Simulation summary

Crystal  Symmetry  experiment  Method  Result
Cu1 Ni2 W1  I-4m2, no. 119  -  r2SCAN  calculated energy gap 0.00 eV
RbZnAs  P-6m2  -  PBEsol+D3(BJ)  formation energy per atom -0.40 eV/atom
Ir1 Ti2 V2  I4/mmm, no. 139  -  r2SCAN  density of states within about 0.2 eV of the Fermi energy 0.954 states/eV per atom; isotropically averaged Drude plasma energy 4.258 eV; Drude ħω_p (ab-plane component) 4.859 eV; Drude plasma energy ħω_p along the c axis 2.678 eV; directionally averaged resistivity–mean free path product 9.094 10⁻¹⁶ Ω m²; resistivity–mean free path product in the basal plane 6.952 10⁻¹⁶ Ω m²
In5GaAs4Sb2  C222  -  HSE06  formation energy per atom -0.30 eV/atom
Br1 Ca1 H1 O1  P63mc, no. 186  -  rMGGAC  calculated direct gap E_g,dir 5.612 eV
C1 Fe1 Se2 Ta1  P3m1, no. 156  -  rVV10  frequency of the lowest Γ-point optical mode (negative values denote imaginary frequencies) 97.60 cm^-1
Ga2 In1 N4 Sc1  P3m1, no. 156  -  r2SCAN  calculated energy gap 1.48 eV
caesium iodate  R3m, no. 160  volume 20.37 Å³/atom (296 K, diffraction)  PBEsol  atomic volume 19.7 Å^3/atom